DFT results

With PET-OMat-S (machine-learned potential), we obtain for chalcopyrite CuInSe2 (space group I-42d) (+0.75% shear strain between [100] and [001]) a strain energy of 0.129 meV atom⁻¹ and a τ_shear of 0.218 GPa.
With DFT-PBEsol, we obtain for cubic BaMoO3 a Poisson's ratio (Hill) of 0.291, a polycrystalline longitudinal elastic wave velocity vl of 6.765 km/s, an isotropic aggregate VS of 3.674 km/s and a Debye temperature derived from elastic moduli of 519.8 K.
Calculations on cubic ordered Cs0.5K0.5 (space group Pm-3m) (-2% equibiaxial strain in (001)) with DFT-PBEsol yield a N(E) within ~0.2 eV of EF of 0.968 states/eV per atom, a mean Fermi velocity ⟨vF⟩ of 4.337 10⁵ m/s, a strain energy of -0.413 meV atom⁻¹ and a ⟨σ∥⟩ (tension positive) of 0.012 GPa.
Calculations on orthorhombic ordered Ga0.25Al0.75N (space group Pmm2) with DFT-HSE06 yield a calculated VBM–CBM gap of 3.94 eV. As measured, Ga0.25Al0.75N (alloy, P63mc) has a band gap of 5.2 eV (film, doped, 295 K, photoluminescence).
Calculations on rhombohedral B1 Nb2 O1 (space group R-3m) with DFT-PBEsol yield a volume per atom of 11.7 Å3/atom.
With optB88-vdW, we obtain for rhombohedral C1 Nb1 S1 Y1 (space group R3m) (fixed ScNbCS cell) a N(E) within ~0.2 eV of EF of 0.273 states/eV per atom and a mean Fermi velocity ⟨vF⟩ of 3.759 10⁵ m/s.
Calculations on ScGaAl2N4 (space group P3m1) with DFT-PBE yield a compression modulus of 169 GPa.
With GFN1-xTB (tight binding), we obtain for GeTi3O8 (space group R3m) (+3.6% biaxial strain in the (0001) plane) (remark: doubtful) an average electron effective mass of 2.34 m_0.
With DFT (LDA), we obtain for L10 FeNi (biaxially strained by +2% in the (001) plane, cell otherwise fixed) a magnetization M of 1.58 μB/atom. As measured, unstrained Fe0.5Ni0.5 (alloy, Fm-3m) has a saturation moment per atom of 1.65 μB (magnetisation).
With PET-OMat-S (machine-learned potential), we obtain for tetragonal Bi1 Ca1 Li1 (space group P4/nmm) (remark: without LO-TO splitting) a maximum zone-center phonon frequency (no LO-TO splitting) of 346 1/cm.
With MACE-MPA-0 (machine-learned potential), we obtain for orthorhombic Ca1 Co1 O1 S1 (space group Cmcm) a compression modulus of 76 GPa.
Calculations on monoclinic ordered MgSn0.5Ge0.5O3 (space group Cm) (+0.8% equibiaxial strain in (100)) with DFT-PBEsol yield a volume per atom of 11.9 Å3/atom.